Simulation summary

| Compound | Symmetry | System | measured | Theory | Result |
|---|---|---|---|---|---|
| ordered In0.5Ga1.5O3 | R3, rhombohedral | ε_biax = -2.4% in the (0001) plane | - | PET-OMAD-S (machine-learned potential) | energy relative to the unstrained structure 15.79 meV atom⁻¹; direction-averaged in-plane stress σip (positive for tension) -10.22 GPa |
| NaCuH2S2 | C2 | - | - | GGA-PBEsol | mass density 2.262 g cm⁻³; average distance from each atom to its closest neighbor 1.733 angstrom; lattice parameter a 8.604 angstrom; unit-cell parameter b 6.577 angstrom; c lattice constant 4.326 angstrom; angle β between the conventional lattice vectors a and c 113.7 ° |
| epsilon-titanium(II) hydride | I4/mmm, tetragonal | ε_biax = -1.6% in the (001) plane | unstrained TiH2 (I4/mmm): volume 7.25 Å³/atom (diffraction) | PET-OMAD-S (machine-learned potential) | V/N 7.0 Å³/atom |
| TaSiC2 | P3m1, trigonal | P3m1 site ordering, fraction of unlike pairs = 38% | - | GGA-PBE | density of electronic states g(E) within roughly 0.4 eV on either side of the Fermi level 0.324 states/eV per atom; E − E(P3m1 order, 25% unlike pairs) 49.92 meV atom⁻¹ |